Computed values

Q: What does HSE06 give for Sc3ZrPt2 [P4/mmm]?
A: The volume is 19.7 Å³/atom.

Q: What does r2SCAN give for Cd3HgSeS3 [Amm2]?
A: The volume is 26.5 Å³/atom.

Q: What does SevenNet-l3i5 (machine-learned potential) give for NbMoInC [P-3m1]?
A: The volume is 15.6 Å³/atom.

Q: What does PBEsol give for Mg2CuScS4 [Fmm2]?
A: The volume is 21.4 Å³/atom.

Q: What does HSE06 give for Ag2Cu7 [P-31m]?
A: The volume is 13.4 Å³/atom.

Q: What does PET-OMat-S (machine-learned potential) give for Fe4CoPd3 [P4/mmm]?
A: The volume is 13.2 Å³/atom.

Task: estimate the PET-OMat-S (machine-learned potential) result for RuIr2Si2 [P-3m1].
Answer: volume 14.3 Å³/atom

Q: What does EAM (force field) give for hcp Co [P63/mmc]?
A: The volume is 11.1 Å³/atom.
In the lab, it shows a volume of 11.08 Å³/atom (diffraction).

Q: What does r2SCAN give for NiRuCu6 [P4/mmm]?
A: The volume is 11.7 Å³/atom.

Q: What does HISS give for wurtzite zinc sulfide?
A: The volume is 19.6 Å³/atom.
Experimentally, it has a volume of 19.81 Å³/atom (diffraction).

Q: What does SevenNet-0 (machine-learned potential) give for Fe6CoPt2Ru [P4mm]?
A: The volume is 12.8 Å³/atom.

Q: What does MACE-MPA-0 (machine-learned potential) give for In2BP2As [Cm]?
A: The volume is 21.9 Å³/atom.

Q: What does MACE-MPA-0 (machine-learned potential) give for scandium monotelluride (ScTe) [P6_3/mmc] (biaxial ε_∥ = -1%, (0001) plane)?
A: The volume is 25.3 Å³/atom.
In the lab, unstrained ScTe (P63/mmc) shows a volume of 24.71 Å³/atom (293 K, diffraction).

Q: What does PBEsol give for FeRh2In [P4/mmm] (FM configuration)?
A: The volume is 14.7 Å³/atom.

Q: What does HSE06 give for Pd2Sn [Cmc21]?
A: The volume is 17.1 Å³/atom.

Task: estimate the PBEsol result for Li2TaO3 [Immm].
Answer: volume 9.1 Å³/atom

Task: estimate the HSE06 result for Ba6Bi3N2 [I4/mmm] (uniaxial [110] strain of +2%) (remark: doubtful: it relaxed to a cell whose proportions differ from the given one's by over 8%).
Answer: volume 38.0 Å³/atom

Task: estimate the r2SCAN result for InGaAl5P7 [R3m] (biaxial ε_∥ = +2%, (0001) plane).
Answer: volume 21.8 Å³/atom

Task: estimate the LDA result for Bi5SeS4 [Immm].
Answer: volume 24.8 Å³/atom

Task: estimate the r2SCAN result for Ti2FeIrCo2Al2 [P-4m2] (remark: doubtful).
Answer: volume 12.8 Å³/atom

Task: estimate the LDA result for RbInBiH [P3m1].
Answer: volume 28.4 Å³/atom

Q: What does r2SCAN give for ordered Mg0.25Zn0.75Se [Cm]?
A: The volume is 23.6 Å³/atom.

Q: What does GAM give for Hg3Ni4Si [P4/mmm] (under an applied pressure of 9 GPa)?
A: The volume is 13.8 Å³/atom.

Task: estimate the PBEsol result for PdNi7Si8 [Cm].
Answer: volume 12.2 Å³/atom